DFT results

We ran PBE+D3(BJ) on Sb₈Te₃Se₉ [Pm] (remark: doubtful) and found that its effective mass of electrons is 0.14 m_0. We ran DFT (PBEsol) on NbTaSi₂ [Pmm2] and found that its density ρ is 8.763 g/cm³, its average distance from each atom to its closest neighbor is 2.646 Å, its a-axis lattice constant is 3.234 Å, its lattice constant b is 3.983 Å, its length of lattice vector c is 4.855 Å and its ⟨dNN⟩ (Nb site, 12-fold coordination) is 2.838 Å. When CaPt₅ [P6/mmm] is calculated with AM05 (remark: doubtful: it includes the strain energy of another functional's geometry), the formation energy from the elements is -0.48 eV per atom. We ran PBE+D3(BJ) on VTaSe₄ [P6̄m2] ((0001)-plane biaxial strain: -3%) and found that its volume per atom is 19.4 Å³/atom. When TiTaCu6 [Pmm2] is calculated with DFT (r2SCAN), the volume per atom is 12.9 Å³/atom. We ran vdW-DF-cx on HfZrO4 [P-4m2] (remark: doubtful: it includes the strain energy of another functional's geometry) and found that its formation energy from the elements is -3.69 eV per atom. We ran DFT (LDA) on MoAg [Cmmm] (+0.8% biaxial strain in the (001) plane) and found that its volume per atom is 15.5 Å³/atom. When CrMnCuGa [P4mm] (at 12 GPa) is calculated with DFT (r2SCAN), the calculated band gap is 0.00 eV. We ran PW91 on Li₂TaNbO₆ [C2] (ε = +3% along [001], all other strain components zero) (remark: doubtful) and found that its orientationally averaged effective hole mass (harmonic average) is 1.619 m_0. We ran PBE+D3(BJ) on AlB₇P₈ [P6̄m2] (P = 4.5 GPa) and found that its volume per atom is 14.5 Å³/atom. When magnesium metatitanate [P4mm] is calculated with SevenNet-0 (machine-learned potential) (remark: without LO-TO splitting), the highest Γ-point phonon frequency is 828 1/cm. In the lab, MgTiO3 (R-3) shows a highest zone-centre phonon of 714 cm⁻¹ (powder, 293 K, Raman spectroscopy). When HfSn₃Se₈ [P3̄m1] ((0001)-plane biaxial strain: -1.2%) is calculated with DFT (LDA) (remark: doubtful: the gap is so narrow that the bands may be crossed or inverted), the calculated smallest valence-to-conduction band gap at the same k-point is 0.294 eV. We ran optB88-vdW on SrPbRu₂O₆ [I4̄2m] and found that its net spin moment is 0.28 μB/atom. We ran DFT (PBE) on Sr₃Hf₃Al₁₆ [C2/m] ((001)-plane biaxial strain: -1%) (remark: doubtful) and found that its E_strain is 1.896 meV/atom. When trirutile magnesium tantalate is calculated with DFT (PBEsol), the effective mass of electrons is 1.66 m_0. We ran DFT (r2SCAN) on MnRuCo₂Pt₂Ni₂ [P4/mmm] ((001)-plane biaxial strain: -1.2%) and found that its net spin moment is 1.33 μB/atom.